[HSE] strontium orthotellurate (Sr3TeO6) in R-3: calculated least direct gap = 5.52 eV
[HSE] NO3Br in P21/m: calculated least direct gap = 4.16 eV
[HSE] CdPb3O4 in P63/m: calculated least direct gap = 3.43 eV, calculated band gap with spin-orbit coupling = 3.40 eV
[HSE] Cs4N9Br in Im-3: calculated least direct gap = 5.26 eV
[r²SCAN] TcZrNaH6 in P4/nmm: calculated least direct gap = 2.35 eV
[HSE] PbBrCl3 in P21/c: calculated least direct gap = 3.20 eV
[HSE] AuCuS in Cmcm: calculated least direct gap = 1.18 eV, density = 7.40 g/cm³
[HSE] ThW2O8 in I4/m: calculated least direct gap = 5.62 eV
[HSE] LuYCu2S4 in P3m1: calculated least direct gap = 3.06 eV
[HSE] yttrium platinum antimonide (YPtSb) in F-43m: calculated least direct gap = 0.87 eV, density = 9.53 g/cm³ [lab value: band gap = 0.16 eV (high-temperature resistivity)]
[HSE] LuRb2CsF6 in Fm-3m: calculated least direct gap = 7.13 eV
[HSE] GaSiAsS in P-6m2: calculated least direct gap = 2.14 eV
[HSE] BaMn2Sb2 in P-3m1: calculated least direct gap = 1.78 eV [lab value: BaMn2Sb2 (tetragonal ThCr2Si2-type, I4/mmm): band gap = 0.41 eV (four-probe electrical resistivity)]
[r²SCAN] Zr3O4F4 in I-42m: calculated least direct gap = 4.89 eV
[r²SCAN+rVV10] AuNaSe in Pmma: calculated least direct gap = 1.75 eV
[HSE] BaAgBr3 in Cmcm: calculated least direct gap = 3.86 eV
[HSE] thorium nitride iodide (ThNI) in P4/nmm: calculated least direct gap = 3.87 eV, density = 7.57 g/cm³, energy above competing phases = -367 meV/atom
[HSE] LiCaSb in Pnma: calculated least direct gap = 1.21 eV, calculated band gap with spin-orbit coupling = 1.05 eV
[r²SCAN] cesium tetratellurite (Cs2Te4O9) in R3m: calculated least direct gap = 0.49 eV
[r²SCAN+rVV10] LiAsTe2 in R-3m: calculated least direct gap = 1.38 eV
[r²SCAN] Hg2O in P21/c: calculated least direct gap = 1.24 eV
[HSE] GaSe in P-6m2: calculated least direct gap = 1.85 eV [lab value: smallest direct gap = 2.02 eV (2H epsilon layered hexagonal, 300 K, optical absorption)]
[HSE] Mg2Li4ON2 in P3m1: calculated least direct gap = 2.15 eV
[HSE] SrTl4Se3 in I4/mcm: calculated least direct gap = 0.83 eV
[HSE] SnH2·NH3·H2O in P21: calculated least direct gap = 3.13 eV
[HSE] Cs3Sn2Br9 in P-3m1: calculated least direct gap = 0.92 eV
[HSE] niobium trisulfide-I in P-1: calculated least direct gap = 1.44 eV [lab value: NbS3 (type II, P21/m): band gap = 0.38 eV (Peierls (CDW) gap 2Δ, below the Peierls transition, resistivity)]
[HSE] AlCaLiN2 in P21/c: calculated least direct gap = 4.04 eV
[HSE] Sb2O3 in P21/m: calculated least direct gap = 3.87 eV [lab value: Sb2O3 (orthorhombic, Pccn): optical gap = 3.3 eV]
[HSE] NbScO3F2 in Pc: calculated least direct gap = 4.77 eV
[HSE] Cd2Hg2MgTe5 in I-4m2: calculated least direct gap = 0.99 eV
[r²SCAN] NaYC2N4 in R-3m: calculated least direct gap = 3.44 eV